Computed values

ordered Ta0.5Nb0.5AsP (P-1, No. 2) | TM | V/N 16.8 A^3/atom
CsK4CuO2Se (P4/mmm), +0.75% uniaxial strain along [001] | r2SCAN+D3(BJ)-ATM | V/N 28.7 A^3/atom
MgGeF6 (Fm-3m, No. 225) | PBEsol | V/N 13.6 A^3/atom
Ag3Ga (Pm-3m), +1.6% biaxial strain in the (111) plane | PET-OMat-S (machine-learned potential) | V/N 17.8 A^3/atom
Cd3Hg3Se2Te4 (C222) | PBEsol+D3(BJ) | V/N 31.6 A^3/atom
TiNiPd2 (P4/mmm, No. 123) | PBEsol | V/N 13.4 A^3/atom
Cu2Ga3 (P-3m1) | HSE06 | V/N 15.4 A^3/atom
ordered Ga0.25Al0.75N (Amm2, No. 38), under uniaxial strain of +2% in the [100] direction | PET-MAD-S 1.6+D3(BJ) (machine-learned potential) | V/N 10.7 A^3/atom
Hf3Ti2In (Cmmm, No. 65) | r2SCAN | V/N 20.4 A^3/atom
V2O5 (P-1), +1% uniaxial strain along [100] | rVV10 | V/N 13.3 A^3/atom; vs observed: unstrained V2O5 (Pmmn): volume = 12.80 Å³/atom (292 K, diffraction)
Ir2AuZn4 (Cmmm) | r2SCAN | V/N 15.3 A^3/atom
SO2Cl2 (Fdd2, No. 43), external pressure of 2 GPa | rVV10 | V/N 18.6 A^3/atom